Within LDA, the (110) surface of ZrNbMn2 (space group P4/mmm) (4.3 Å film) (remark: doubtful: it includes the strain energy of another functional's geometry) is found to have a surface energy of 2.6 J/m².
A neutral zinc monovacancy (V_{Zn}) in GaInSrZn2 (space group I4mm) (25-atom cell, from the pure elements) was studied in r2SCAN+SOC (remark: doubtful: it includes the strain energy of another functional's geometry), where its E_form equals 0.9 eV.
Within evGW@r2SCAN, LiNaO2 (space group Cmcm) is found to have a calculated E_gap of 6.5 eV.
Within PBEsol, In substituting for Ge in Zr3Nb2Ge3 (space group P63/mcm) (1 in 12) is found to have a substitution energy E_sub of 1.7 eV.
A neutral Y interstitial in LaYSc6 (space group P-6m2) (24-atom cell) was studied in r2SCAN+SOC, where its N(E) within ~0.4 eV of EF equals 1.378 states/eV per atom.
The (101) surface of Ag4Sn (space group I4/m) (3.5 Å film) was studied in HSE06 (remark: doubtful), where its work function φ equals 4.3 eV.
Substitutional palladium on the gold site (Pd_{Au}) in AgAuMg2 (space group Fm-3m) (1 in 16) was studied in HSE06 (remark: doubtful), where its substitution energy E_sub equals -0.4 eV.
The (11-20) surface of ZrPdAg (space group P63/mmc) (4.7 Å film) was studied in r2SCAN+D3(BJ)+SOC, where its N(E) within ~0.2 eV of EF equals 0.794 states/eV per atom.
The (11-20) surface of CdInSbSe (space group R3m) (13.4 Å film) was studied in r2SCAN, where its electron affinity (EA) equals 4.1 eV.
Within PBEsol, substitutional vanadium on the zirconium site in WC-type zirconium monotelluride (1 in 18) is found to have a N(E) within ~0.4 eV of EF of 0.353 states/eV per atom, a near-EF spin polarization of 21.15 %, a net spin magnetisation per cell of 0.832 Bohr magnetons and a maximum site-projected spin moment of 1.336 Bohr magnetons.
Co3IrLa2 (space group R-3m) was studied in rMS-RPBEl (remark: doubtful: it includes the strain energy of another functional's geometry), where its formation energy equals -0.2 eV/atom.
A neutral rhodium monovacancy (v_{Rh}) in RhSbV (space group F-43m) (24-atom cell, from the pure elements) was studied in r2SCAN, where its E_form equals 1.1 eV.
Within HSE06, Ba substituting for La in Rb2AcLaSe4 (space group P2/m) (1 in 4) is found to have a calculated widest band gap in the vicinity of the Fermi level of 3.192 eV and a calculated highest occupied to lowest unoccupied eigenvalue gap of 0.000 eV.
Au10Ga9Sb9Zn2 (space group P3) (far pair) was studied in HSE06, where its N(E) within ~0.4 eV of EF equals 0.306 states/eV per atom.
Within vdW-DF2, substitutional indium on the germanium site (In_{Ge}) (6-fold site) in Ge2O5Sr (space group C2/c) (1 in 8) is found to have a net spin magnetisation per cell of 1 Bohr magnetons and a maximum site-projected spin moment of 0.219 Bohr magnetons.
Heusler GaMnRu2(110) surface (6.3 Å film) was studied in PET-OMat-S (machine-learned potential) (remark: not the ground state), where its surface energy equals 2.3 J/m².
Co6IrNi5 (space group Cmmm) was studied in SCAN+rVV10, where its N(E) within ~0.4 eV of EF equals 0.839 states/eV per atom, its near-EF spin polarization equals -56.16 % and its maximum site-projected spin moment equals 1.992 Bohr magnetons.
ScSiSm(001) surface (space group I4/mmm) (7.8 Å film) was studied in HSE06, where its net magnetic moment μ equals 2.0 μB per atom.
Within vdW-DF2, a neutral H interstitial in Mo2V2Se7Te (space group Cm) (24-atom cell, from the pure elements) (remark: doubtful: it includes the strain energy of another functional's geometry) is found to have an E_form of 0.2 eV.
A neutral indium monovacancy (V_{In}) (site 3 of 6) in Ga2In6Se5Te3 (space group P3m1) (48-atom cell) was studied in PBEsol+D3, where its calculated highest occupied to lowest unoccupied eigenvalue gap equals 0.000 eV.
Within PET-OMat-S (machine-learned potential), Cu (copper) (space group R-3m) is found to have a V/N of 12 Å3/atom. Experiment gives Cu (Fm-3m) a volume of 11.79 Å³/atom (293 K, diffraction).
Neutral antisite calcium on the platinum sublattice (Ca_{Pt}) in Ca2CuPt3 (space group R-3m) (24-atom cell, from the pure elements) was studied in vdW-DF-C09 (remark: doubtful: it includes the strain energy of another functional's geometry), where its E_form equals 2.0 eV.
Within LDA, a neutral Ni vacancy in Sr2NiGe2 (space group C2/m) (30-atom cell, from the pure elements) (remark: doubtful: it includes the strain energy of another functional's geometry) is found to have an E_form of 1.1 eV.
Al2Ni5Pt (space group I4/mmm) was studied in PBEsol, where its B0 equals 210 GPa.
Within N12, neutral interstitial chromium (Cr_{i}) in Au3Cr (space group I4/mmm) (32-atom cell) (remark: doubtful) is found to have a N(E) within ~0.4 eV of EF of 0.444 states/eV per atom, a near-EF spin polarization of 1.98 %, a net spin magnetisation per cell of 3.772 Bohr magnetons and a maximum site-projected spin moment of 3.565 Bohr magnetons.
Within HSE06, CdGe2Mn3 (space group P6/mmm) is found to have a net magnetic moment μ of 1.9 μB per atom.
Within HSE06, a neutral lead monovacancy (V_{Pb}) (site 6 of 7) in Pb7S3SeTe3 (space group Cm) (42-atom cell, from the pure elements) (remark: doubtful: it includes the strain energy of another functional's geometry) is found to have an E_form of 2.3 eV.
Within HSE03, a sheet of NiTa2F12 (space group P-1) (2 layers) is found to have a maximum site-projected spin moment of 1.809 Bohr magnetons.
A neutral strontium monovacancy (V_{Sr}) in Ag2GaSnSr (space group I4mm) (25-atom cell, from the pure elements) was studied in r2SCAN+SOC (remark: doubtful: it includes the strain energy of another functional's geometry), where its E_form equals 3.6 eV.
Within HSE06, CuHfNS(11-20) surface (space group R-3m) (3.6 Å film) is found to have an ionization energy of 5.9 eV.
Hf2S3Zr4 (space group P-1) was studied in r2SCAN, where its B0 equals 131 GPa.
Fe3S4Tl2 (space group C2/m) was studied in PBEsol, where its N(E) within ~0.4 eV of EF equals 0.712 states/eV per atom.